DFT results

When rock-salt SrO [Fm-3m] (at 4 GPa) is calculated with HSE06@PBE, the calculated smallest direct gap is 5.070 eV. In experiments on SrO (NaCl structure, Fm-3m) at ambient pressure, the smallest direct gap is 5.79 eV (2 K, at X).

We ran PBE0@PBE on hexagonal silver aluminium oxide [#194] (biaxially strained by +4.5% in the (0001) plane, cell otherwise fixed) and found that its calculated band gap Eg is 3.5 eV. When unstrained AgAlO2 (Pna21) is measured, the band gap is 2.8 eV (powder).

When rhombohedral Fe3GaBi [#166] ((0001) plane strained biaxially by -1.6%) is calculated with GGA-PBEsol, the calculated band gap Eg is 0.0 eV.

We ran r²SCAN on orthorhombic TiTaSiGe [#59] ((100) plane strained biaxially by -1.2%) and found that its longest center-to-vertex distance in the Si coordination polyhedron is 2.934 Å and its relative change in the (100) interplanar spacing is 1.113 %.

We ran GGA-PBEsol on trigonal Mg2CdZn3Te6 [#156] and found that its me* is 0.10 m0.

When tetragonal TiVO4 [#119] (F222 before optimization) is calculated with r²SCAN, the average DOS within approximately ±0.2 eV of the Fermi level is 0.546 states/eV per atom, the spin polarization near the Fermi level is 99.99 % and the largest atomic spin magnetic moment is 0.857 μ_B.

We ran PET-MAD-S 1.6 (machine-learned potential) on hexagonal Pd2Cd [#194] and found that its formation energy per atom is -0.2 eV atom⁻¹.

We ran rSCAN on monoclinic H4CoO2Cl2 [#12] and found that its atomic volume is 12 Å3/atom. Experiment gives H4CoO2Cl2 (C2/m) a volume of 12.24 Å³/atom (298 K, diffraction).